Simulation summary

According to PBE, La$_{2}$ScTiO$_{6}$ (space group No. 87) has a density of states at the Fermi level of 0.469 states/eV per atom, a spin polarisation near the Fermi level of 73.28 % and a largest spin moment on one atom of 0.438 μB. At the PET-OMAD-S+D3(BJ) (machine-learned potential) level, CsSrCl$_{3}$ (space group No. 8) ([100] axis strained uniaxially by +1.5%) (remark: doubtful) shows an energy relative to the unstrained cell of 0.517 meV/atom and a uniaxial stress, positive in tension of 0.283 GPa. According to LDA, MnP-type NiSi (space group Pnma) (-3% biaxial strain in the (001) plane, other dimensions held) has a density of states within about 0.2 eV of the Fermi level of 0.255 states/eV per atom and a mean in-plane stress, positive in tension of -17.18 GPa. At the r2SCAN+rVV10 level, ZrSiTe (space group No. 129) (under biaxial strain of +1% in the (100) plane) shows a volume of 23.1 Å³ per atom. Measurements on unstrained ZrSiTe (P4/nmm) find a volume of 21.66 Å³/atom (295 K, diffraction).